Calculated properties

Within PET-OMat-S (machine-learned potential), cubic VCoSi (F-43m) is found to have a lowest zone-center optical phonon frequency (negative if imaginary) of 295.8 cm-1, an average lattice thermal conductivity at room temperature of 44.82 W m-1 K-1 and a directionally averaged lattice thermal conductivity at room temperature without isotope scattering of 45.33 W m-1 K-1.
Within PET-MAD-S 1.6 (machine-learned potential), tetragonal Pb2Ag2SeTeF2 (P4mm) is found to have a lowest zone-center optical phonon frequency (negative if imaginary) of 17.83 cm-1.
Within r2SCAN, tetragonal BeCd4S5 (I-4) is found to have a lowest zone-center optical phonon frequency (negative if imaginary) of 62.96 cm-1, a mean electronic dielectric constant ε_∞ of 5.454, a polarization-averaged long-wavelength refractive index of 2.336 and a double refraction (n_e − n_o) of 0.008.
RhPt2Zn (Cmmm) (-4.5% biaxial strain in the (001) plane) was studied in PET-OMat-S (machine-learned potential), where its lowest zone-center optical phonon frequency (negative if imaginary) equals 68.50 cm-1.
Within HSE06, trigonal Fe7Al2 (P-3m1) is found to have a lowest zone-center optical phonon frequency (negative if imaginary) of 96.10 cm-1.
Sn5SSe3Te (R3m) (on the lattice of Ge5SSe3Te) was studied in PET-OMat-S (machine-learned potential), where its lowest zone-center optical phonon frequency (negative if imaginary) equals 48.83 cm-1.
Within rVV10, α-NO2 is found to have a lowest zone-center optical phonon frequency (negative if imaginary) of 56.27 cm-1.
Within HSE06+D3, bismuthinite (Bi2S3) (Pnma) is found to have a lowest zone-center optical phonon frequency (negative if imaginary) of 17.15 cm-1.
FeRhCu4 (Amm2) was studied in MACE-MPA-0 (machine-learned potential), where its lowest zone-center optical phonon frequency (negative if imaginary) equals 103.1 cm-1.
Within r2SCAN, CsRbK2ZnP2 (R3m) is found to have a lowest zone-center optical phonon frequency (negative if imaginary) of 36.54 cm-1.
trigonal GeBi4Te7 (P-3m1) (-2% (0001) biaxial strain) was studied in GFN1-xTB (tight binding), where its lowest zone-center optical phonon frequency (negative if imaginary) equals -143.9 cm-1.
2H-WSe2 (P63/mmc) was studied in r²SCAN+rVV10, where its lowest zone-center optical phonon frequency (negative if imaginary) equals 21.81 cm-1, its average lattice thermal conductivity at room temperature equals 39.77 W m-1 K-1, its κ_L (⊥ c, 300 K) equals 58.33 W m-1 K-1 and its directionally averaged lattice thermal conductivity at room temperature without isotope scattering equals 42.78 W m-1 K-1. As measured, WSe2 (P63/mmc) has a thermal conductivity of 40 W/(m K) (in the basal plane, 295 K, time-domain thermoreflectance).
Within Tersoff (force field), Si7Ge9 (P3m1) (+1.6% uniaxial strain along [0001]) is found to have a lowest zone-center optical phonon frequency (negative if imaginary) of 44.39 cm-1.
Within vdW-DF2, orthorhombic AlInSbBi (Pmm2) (-2.4% equibiaxial strain in (010), other strain components zero) is found to have a lowest zone-center optical phonon frequency (negative if imaginary) of 31.48 cm-1.
Within PBEsol, TiNb2C2 (Immm) is found to have a lowest zone-center optical phonon frequency (negative if imaginary) of 209.3 cm-1.
rhombohedral CoNi3 (R-3m) (+0.8% (0001) biaxial strain) was studied in EAM (force field), where its lowest zone-center optical phonon frequency (negative if imaginary) equals 20.01 cm-1.
trigonal TiMo3Si2C6 (P3m1) (uniaxial [0001] strain of +0.75%) was studied in r2SCAN, where its lowest zone-center optical phonon frequency (negative if imaginary) equals 49.60 cm-1.
tetragonal LiMg2NS (P4/mmm) was studied in LDA, where its lowest zone-center optical phonon frequency (negative if imaginary) equals 88.45 cm-1.
Within HISS, trigonal CuAsS (P-3m1) is found to have a lowest zone-center optical phonon frequency (negative if imaginary) of 56.88 cm-1.
trigonal Li3YSc2S3Te3 (P31m) (+1.6% equibiaxial strain in (10-10), other strain components zero) was studied in PBEsol, where its lowest zone-center optical phonon frequency (negative if imaginary) equals 61.40 cm-1.
orthorhombic Sb4Se3 (Pnma) (pressurized to 2 GPa) was studied in r²SCAN+D3(BJ), where its lowest zone-center optical phonon frequency (negative if imaginary) equals 18.98 cm-1.
Within vdW-DF-cx, trigonal Zr2Te (P-3m1) is found to have a lowest zone-center optical phonon frequency (negative if imaginary) of 132.5 cm-1.
Within PBEsol, tetragonal RbLi2BN2 (I4/mmm) is found to have a lowest zone-center optical phonon frequency (negative if imaginary) of 115.3 cm-1, a mean electronic dielectric constant ε_∞ of 3.776, an average lattice thermal conductivity at room temperature of 3.173 W m-1 K-1, a κ_L (⊥ c, 300 K) of 3.569 W m-1 K-1, a directionally averaged lattice thermal conductivity at room temperature without isotope scattering of 3.196 W m-1 K-1 and a polarization-averaged long-wavelength refractive index of 1.943.
TiNiCu (Cmcm) was studied in PBEsol, where its lowest zone-center optical phonon frequency (negative if imaginary) equals 94.32 cm-1.
tetragonal CdHg2ZnS4 (I-42m) was studied in HSE06, where its lowest zone-center optical phonon frequency (negative if imaginary) equals 35.15 cm-1.
Within r²SCAN+D3(BJ), monoclinic ZrSn2Se6 (C2/m) (keeping the ZrSn2S6 lattice) is found to have a lowest zone-center optical phonon frequency (negative if imaginary) of 28.84 cm-1.
Within r2SCAN, brookite (TiO2) (sheared by +2.25% between the [100] and [001] axes) is found to have a lowest zone-center optical phonon frequency (negative if imaginary) of 119.3 cm-1.
MnNbPt2 (P4/mmm) was studied in r2SCAN, where its lowest zone-center optical phonon frequency (negative if imaginary) equals 89.39 cm-1.
AgCuF6 (R-3) (-1.2% biaxial strain in the (11-20) plane) was studied in SevenNet-0 (machine-learned potential), where its lowest zone-center optical phonon frequency (negative if imaginary) equals 47.95 cm-1.
BaSrBiBr (R-3m) was studied in PBEsol, where its lowest zone-center optical phonon frequency (negative if imaginary) equals 34.88 cm-1, its mean electronic dielectric constant ε_∞ equals 6.275 and its polarization-averaged long-wavelength refractive index equals 2.505.
Within r2SCAN, rhombohedral In4BP5 (R3m) is found to have a lowest zone-center optical phonon frequency (negative if imaginary) of 40.50 cm-1.
rhombohedral Sn2Ge2SSe3 (R3m) (uniaxial [11-20] strain of -1.5%) was studied in r2SCAN, where its lowest zone-center optical phonon frequency (negative if imaginary) equals 37.06 cm-1.